Calculated properties

formula; symmetry; case; measured; theory; remark; highest phonon wavenumber at q = 0 (without LO–TO splitting) [cm⁻¹]
Cu2O; Pn-3m; +4.5% biaxial strain in the (001) plane; unstrained Cu2O (cuprite, Pn-3m): highest zone-centre phonon 605 cm⁻¹ (single crystal, infrared reflectance with Kramers-Kronig transformation); r²SCAN; "doubtful; without LO-TO splitting"; 655
Cu2CdSnS4; I-42m; on the lattice of Cu2CdSnSe4; -; PET-OMat-S+D3(BJ) (machine-learned potential); without LO-TO splitting; 272
titanium dioxide (TiO2); No. 227; ε_biax = +3% in the (001) plane, all other strains zero; unstrained TiO2 (rutile, P42/mnm): highest zone-centre phonon 826 cm⁻¹ (Raman); GGA-PBE; without LO-TO splitting; 885
GeSe; -; sheet, +2.4% uniaxial strain along a shortest lattice vector; -; PET-OMAD-S (machine-learned potential); without LO-TO splitting; 231
CdSe; Fm-3m; -; CdSe (wurtzite, P63mc): zone-centre TO phonon 172 cm⁻¹ (single crystal, E1); PET-OMat-S (machine-learned potential); without LO-TO splitting; 79
TiGeO4; No. 65; -; -; GGA-PBE; without LO-TO splitting; 771
KHV2O6; No. 146; -; -; PET-MAD-S 1.6+D3(BJ) (machine-learned potential); without LO-TO splitting; 1263
CuAu-ordered GaP0.5As0.5; -; (100) plane strained biaxially by +1%; -; GGA-PBE; without LO-TO splitting; 326
W5Mo2; Fmmm; -; -; SevenNet-0 (machine-learned potential); without LO-TO splitting; 163
Tl2PdCl4; No. 123; -; highest zone-centre phonon 325.5 cm⁻¹ (powder, far-infrared absorption); MACE-MPA-0 (machine-learned potential); without LO-TO splitting; 304
Sc2InGaO6; No. 164; -; -; GGA-PBEsol; without LO-TO splitting; 655
antifluorite potassium sulfide; -; -; -; PBEsol+D3(BJ); without LO-TO splitting; 190